DFT results

formula, space group, case, functional, remark, result, expt.
SnSe, R-3m, -, r2SCAN+rVV10, -, average volume per atom 28.7 Å^3/atom, SnSe (Fm-3m): volume = 27.27 Å³/atom (diffraction)
Ti2SiPTe2, P-4m2, -, HSE06+D3(BJ), without LO-TO splitting, ω_max(Γ) 422 cm-1, -
F6 Li2 Pb1, "R3, rhombohedral", -, r²SCAN, -, ΔHf -2.61 eV per atom, -
Al2 Co1 Hf2 Ir2 Ni1, "P-4m2, tetragonal", uniaxial strain ε = +2% along [100], PBEsol+DMFT, -, largest long-lived d-shell local moment in the paramagnetic state 0.726 Bohr magnetons; instantaneous d-shell moment (maximum over sites) 1.527 Bohr magnetons; quasiparticle mass enhancement factor m*/mb 1.823, -